Y4N2Te3 in Pnnm | r²SCAN | mean atomic volume: 26.0 A^3/atom
Mn$_{2}$Si in C2/m, No. 12 | r²SCAN | mean atomic volume: 12.8 A^3/atom
Mg2Hf5N8 in C2/m | r²SCAN | mean atomic volume: 12.1 A^3/atom
CsGe$_{2}$SiP$_{3}$ in Pnma, No. 62 | r²SCAN+rVV10 | mean atomic volume: 24.8 A^3/atom
CsLi$_{11}$TaSb$_{3}$S$_{16}$ in P2$_{1}$, No. 4 | r²SCAN+rVV10 | mean atomic volume: 23.4 A^3/atom
NaZrNTe in P4/nmm, No. 129 | HSEsol | mean atomic volume: 22.9 A^3/atom
Sr$_{3}$MgHfN$_{4}$ in Pnna, No. 52 | r²SCAN+rVV10 | mean atomic volume: 17.6 A^3/atom
YNb3O6 in R-3 | r²SCAN | mean atomic volume: 14.7 A^3/atom
NiU2O6 in P321 | r²SCAN+U | mean atomic volume: 13.2 A^3/atom
Ta$_{9}$S in P4/mmm, No. 123 | r²SCAN+D4 | mean atomic volume: 17.4 A^3/atom
As$_{2}$Te$_{3}$ in Pnma, No. 62 | r²SCAN+D4 | mean atomic volume: 33.3 A^3/atom [observed: As2Te3 (C2/m): volume = 28.25 Å³/atom (diffraction)]
TaNbMoBAs in Cmcm, No. 63 | r²SCAN+rVV10 | mean atomic volume: 14.6 A^3/atom